Computed values

Formula  Space group  Case  Functional  Volume [Å³ per atom]  lab value
TaNbN  #8  (001) biaxial strain, ε = +1.5%  PET-OMAD-S (machine-learned potential)  13.4  -
TaAsP  #13  -  PET-MAD-S 1.6 (machine-learned potential)  17.0  -
Al2B3N3P2  I-4m2  -  PET-OMat-S (machine-learned potential)  10.0  -
Ir<sub>5</sub>Cu  #123  -  LAK  14.3  -
UPd2Si2  I4/mmm  -  PET-OMat-S (machine-learned potential)  17.0  volume 17.67 Å³/atom (diffraction)
Al<sub>6</sub>AsP<sub>5</sub>  #8  uniaxially strained by -2% along [001]  DFT-PBEsol  20.7  -
Ca<sub>4</sub>Hf<sub>3</sub>RuO<sub>12</sub>  #123  -  DFT (r2SCAN)  13.1  -
Cd3Sn2Se2Te3  C2/m  -  MACE-MPA-0 (machine-learned potential)  28.6  -
PtCo<sub>2</sub>Ge<sub>2</sub>  #127  -  DFT-PBEsol  12.7  -
V<sub>7</sub>Cr<sub>6</sub>  #166  -  DFT (r2SCAN)  12.7  -
NaLiZnTe<sub>2</sub>  #156  (0001) biaxial strain, ε = +3%  hybrid DFT (HSE06)  27.6  -
CSi<sub>7</sub>  #115  uniaxially strained by -1.5% along [110]  GFN1-xTB (tight binding)  18.7  -